{"compound": "Ho4CdS2", "space_group": "Cmcm, No. 63", "method": "r²SCAN", "bulk modulus B_0 [GPa]": 79}
{"compound": "beta-plumbous oxide", "space_group": "Pbcm, No. 57", "method": "HSE06+D3", "volume [Å^3/atom]": 18, "experimental value": "volume 19.08 Å³/atom (diffraction)"}
{"compound": "Ag3Hg2In3Te8", "space_group": "P-4, No. 81", "method": "the study of doping limits (r2SCAN, against HSE06's band edges)", "n-type doping limit below the conduction band minimum [eV]": -0.15, "p-type doping limit relative to the valence band maximum [eV]": 0.14, "doping limit (lesser of n-type and p-type) [eV]": -0.15}
{"compound": "Ca3Al2TiSi3O13F2", "space_group": "Cc", "system": "ion: Mn2+", "method": "r2SCAN+U, scaled to measurement", "r²SCAN+U emission energy E_em of Mn²⁺ [eV]": 1.918}
{"compound": "Fe10O11", "space_group": "P-1, No. 2", "method": "r2SCAN+U", "ρ [g/cm^3]": 5.57, "energy above the convex hull of competing phases [meV/atom]": 41}
{"compound": "ZrMn6Ge6", "space_group": "P6/mmm, No. 191", "method": "r²SCAN", "total magnetic moment per atom [μB/atom]": 0.0}
{"compound": "Ti3Cu4", "space_group": "I4/mmm, No. 139", "method": "PBEsol", "volume [Å^3/atom]": 13, "experimental value": "volume 13.86 Å³/atom (diffraction)"}
{"compound": "calcium zirconium borate", "space_group": "R-3, No. 148", "system": "neutral V_Ca center", "method": "r²SCAN", "change in net spin moment caused by a single vacancy [μB]": 2}
{"compound": "caesium tetrafluoroberyllate", "space_group": "Pnma, No. 62", "method": "r2SCAN+rVV10", "volume [Å^3/atom]": 18}
{"compound": "beryllium diphosphide(211)", "space_group": "I41/amd, No. 141", "method": "r²SCAN", "surface energy γ [J/m^2]": 1.0}
{"compound": "B27 titanium monosilicide", "method": "r²SCAN", "lowest antisite pair formation energy [eV]": 4.79}
{"compound": "MoPd12", "space_group": "Im-3, No. 204", "system": "He_i center", "method": "r²SCAN", "remark": "with a doubt in its output", "interstitial helium binding energy [eV]": -2.51}
{"compound": "cubic indium digermanate", "method": "DD-RSH-CAM", "computed fundamental gap at the DD-RSH-CAM level [eV]": 4.21, "experimental value": "In2Ge2O7 (C2/m): band gap 4.43 eV"}
{"compound": "Hf5Ru3(001)", "space_group": "P4/mmm, No. 123", "method": "RPBE", "remark": "on the second side of (001), with the saddle 3.25 eV below the gas", "E_a(CO(g) dissociative adsorption, RPBE) [eV]": 0.00}
{"compound": "magnesiochromite (magnesium chromite)", "method": "r2SCAN+U", "lowest antisite pair formation energy [eV]": 2.03}
{"compound": "NaScSe2", "space_group": "R-3m", "method": "HSE06", "computed energy gap [eV]": 2.2}